Simulation summary

DFT (r2SCAN) run on Y3MoN5 [Pbcn] finished: formation energy = -1.48 eV/atom
r2SCAN+rVV10 run on CrMnAsF [Pmmn] finished: formation energy = -1.27 eV/atom
r2SCAN+U run on monoclinic CuCo2O4 [P2_1/c] finished: formation energy = -1.05 eV/atom
DFT (r2SCAN) run on tetragonal BaOs2O6 [P4/mmm] finished: formation energy = -1.57 eV/atom
r2SCAN+rVV10 run on monoclinic AgGeSb2 [Pm] finished: formation energy = 0.06 eV/atom
DFT (r2SCAN) run on orthorhombic Y2In3N5 [Cmc2_1] finished: formation energy = -0.76 eV/atom
r2SCAN+rVV10 run on ZnTi2GeS6 [Pnma] finished: formation energy = -1.14 eV/atom
DFT-PBEsol run on CrRu4Ga3 [I4/mmm] finished: formation energy = -0.23 eV/atom
DFT (r2SCAN) run on tetragonal Co4Sn5 [P4/mmm] finished: formation energy = 0.31 eV/atom
optB86b-vdW run on monoclinic Ti8Cu3Te [C2/m] finished: formation energy = -0.16 eV/atom
r2SCAN+rVV10 run on trigonal NiS2 [P-3m1] finished: formation energy = -0.35 eV/atom [observed: NiS2 (Pa-3): formation enthalpy -125 kJ/mol]
DFT (r2SCAN) run on Fe3IrCd [C2/m] finished: formation energy = -0.10 eV/atom
DFT (r2SCAN) run on LiNbFeGa [F-43m] finished: formation energy = -0.14 eV/atom
hybrid DFT (HSE06) run on monoclinic MnF3 [C2/c] finished: formation energy = -2.73 eV/atom [observed: formation enthalpy -1071 kJ/mol (298.15 K)]
DFT (r2SCAN) run on orthorhombic ZrSi2 [Cmcm] finished: formation energy = -0.66 eV/atom [observed: formation enthalpy -151 kJ/mol (C49, 298 K)]
r2SCAN+U run on monoclinic Ni7Mn23O40 [C2] finished: formation energy = -1.87 eV/atom
r2SCAN+rVV10 run on tetragonal ZrOSe [P4/nmm] finished: formation energy = -2.67 eV/atom
DFT (r2SCAN) run on LiCo4CuSi2 [P4/mmm] finished: formation energy = -0.22 eV/atom
r2SCAN+rVV10 run on monoclinic V2TeSe3 [Pm] finished: formation energy = -0.77 eV/atom
r2SCAN+rVV10 run on monoclinic NaBaCd2GeBi [P2_1/m] finished: formation energy = -0.49 eV/atom
DFT (r2SCAN) run on PtSiO4 [P21/c] finished: formation energy = -1.72 eV/atom
DFT (r2SCAN) run on monoclinic YGe3N5 [P2_1] finished: formation energy = -0.51 eV/atom
r2SCAN+U run on TlCu3O6 [Cmmm] finished: formation energy = -0.59 eV/atom
DFT (r2SCAN) run on tetragonal Ta8Mn7In5 [P-4m2] finished: formation energy = -0.06 eV/atom